First-principles data

* L12 TiCo3, (001) biaxial strain, ε = -1.5%: DFT (r2SCAN) (remark: doubtful) density 8.138 g/cm^3, mean nearest-neighbour distance 2.498 angstrom, distance from titanium to the closest atom in its first coordination shell 2.498 angstrom, maximum first-shell bond length around titanium 2.548 angstrom, lattice strain Δd/d0 of the (001) planes 2.452 %
* tetragonal Ag2HgSbTe4 (space group I-42m): DFT (r2SCAN) density 6.257 g/cm^3, mean nearest-neighbour distance 2.803 angstrom, unit-cell parameter a 6.569 angstrom, unit-cell edge length c 12.89 angstrom, average nearest-neighbor distance at the 4-coordinate Hg site 2.863 angstrom
* cubic Ca2LaFeO6 (space group Fm-3m): hybrid DFT (HSE06) (remark: not the ground state) density 4.515 g/cm^3, mean nearest-neighbour distance 2.082 angstrom, unit-cell parameter a 8.172 angstrom, average nearest-neighbor distance at the 12-coordinate Ca site 2.897 angstrom
* L21 MnPd2In, (001) biaxial strain, ε = -0.75%: DFT (r2SCAN) density 9.813 g/cm^3, mean nearest-neighbour distance 2.760 angstrom, distance from palladium to the closest atom in its first coordination shell 2.760 angstrom, maximum first-shell bond length around palladium 2.760 angstrom, lattice strain Δd/d0 of the (001) planes 1.419 %
* hexagonal YCuGe (space group P63mc): DFT-PBEsol density 6.800 g/cm^3, mean nearest-neighbour distance 2.603 angstrom, unit-cell parameter a 4.201 angstrom, unit-cell edge length c 7.191 angstrom, average nearest-neighbor distance at the 3-coordinate Cu site 2.451 angstrom; vs observed: a = 4.222, c = 7.331 Å (polycrystal, powder X-ray diffraction)
* monoclinic In5P2AsNSb (space group Cm): DFT (r2SCAN) density 5.542 g/cm^3, mean nearest-neighbour distance 2.446 angstrom, unit-cell parameter a 13.79 angstrom, unit cell dimension b 4.164 angstrom, unit-cell edge length c 10.23 angstrom, β (conventional cell) 120.3 °
* In2GaAlP4 (space group Amm2): DFT (r2SCAN) density 4.075 g/cm^3, mean nearest-neighbour distance 2.426 angstrom, unit-cell parameter a 4.011 angstrom, unit cell dimension b 8.018 angstrom, unit-cell edge length c 11.41 angstrom, average nearest-neighbor distance at the 4-coordinate P site 2.463 angstrom
* MgGa2TeSe3 (space group P1): DFT-PBEsol density 4.711 g/cm^3, mean nearest-neighbour distance 2.475 angstrom, unit-cell parameter a 5.770 angstrom, unit cell dimension b 5.891 angstrom, unit-cell edge length c 6.767 angstrom, average distance d_avg from Te to the 3 nearest atoms 2.671 angstrom
* Zn5Pb (space group R32): DFT-PBEsol density 8.086 g/cm^3, mean nearest-neighbour distance 2.632 angstrom, unit-cell parameter a 4.559 angstrom, unit-cell edge length c 18.28 angstrom, average nearest-neighbor distance at the 12-coordinate Zn site 2.996 angstrom
* tetragonal SnGeAs2 (space group I-42d): DFT-PBEsol density 5.915 g/cm^3, mean nearest-neighbour distance 2.555 angstrom, unit-cell parameter a 6.910 angstrom, unit-cell edge length c 8.023 angstrom, average nearest-neighbor distance at the 4-coordinate Sn site 2.842 angstrom
* trigonal MgPd3Co2 (space group P-3m1): DFT (r2SCAN) density 9.041 g/cm^3, mean nearest-neighbour distance 2.550 angstrom, unit-cell parameter a 4.335 angstrom, unit-cell edge length c 5.209 angstrom, average nearest-neighbor distance at the 14-coordinate Co site 2.804 angstrom
* orthorhombic NaLi2Se8S (space group Imm2): DFT (r2SCAN) density 3.997 g/cm^3, mean nearest-neighbour distance 2.421 angstrom, unit-cell parameter a 7.193 angstrom, unit cell dimension b 10.73 angstrom, unit-cell edge length c 7.543 angstrom, average Se nearest-neighbor distance 2.263 angstrom
* Sn2F3Cl (space group Cmcm): DFT (r2SCAN) density 4.334 g/cm^3, mean nearest-neighbour distance 2.329 angstrom, unit-cell parameter a 4.162 angstrom, unit cell dimension b 13.84 angstrom
* tetragonal Ti4NbCu3 (space group P4/mmm): DFT-PBEsol density 6.695 g/cm^3, mean nearest-neighbour distance 2.662 angstrom, unit-cell parameter a 3.117 angstrom, average nearest-neighbor distance at the 8-coordinate Nb site 2.735 angstrom
* tetragonal MoIr5Al4 (space group P4/mmm): DFT-PBEsol density 14.23 g/cm^3, mean nearest-neighbour distance 2.589 angstrom, unit-cell parameter a 2.907 angstrom, unit-cell edge length c 16.08 angstrom, average nearest-neighbor distance at the 12-coordinate Mo site 2.808 angstrom
* tetragonal CoPdCu2N (space group P4/mmm): DFT (r2SCAN) density 9.018 g/cm^3, mean nearest-neighbour distance 2.057 angstrom, unit-cell parameter a 3.913 angstrom, unit-cell edge length c 3.686 angstrom, average nearest-neighbor distance at the 2-coordinate Cu site 1.956 angstrom